optB88-vdW run on CdHg5Te6 (cadmium mercury telluride) [No. 156], -0.8% uniaxial strain parallel to [0001] finished: computed E_g = 0.00 eV
HSE06 hybrid DFT run on intermetallic PtAg3 [No. 221], +2% biaxial strain parallel to (111), zero out-of-plane strain finished: computed E_g = 0.00 eV
HSEsol run on Ti2MoSi (titanium molybdenum silicide) [No. 40] finished: computed E_g = 0.00 eV
rMS-RPBEl run on intermetallic W3Hg [No. 223], lattice parameters set to Ta3Hg values finished: computed E_g = 0.00 eV
DFT (PBEsol) run on ordered In0.5Ga0.25Al0.25As [No. 160], lattice parameters set to In2GaAlP4 values finished: computed E_g = 0.45 eV
DFT (PBEsol) run on ordered Ga0.25Al0.75N [No. 12] finished: computed E_g = 3.12 eV; vs experimental value: Ga0.25Al0.75N (alloy, P63mc): band gap = 5.2 eV (film, doped, 295 K, photoluminescence)
HSE06 hybrid DFT run on intermetallic CaZnAgIn [No. 216], lattice parameters set to CaAuAgIn values finished: computed E_g = 0.00 eV
HSE06+D3 run on F [R-3m], at 6 GPa finished: computed E_g = 5.41 eV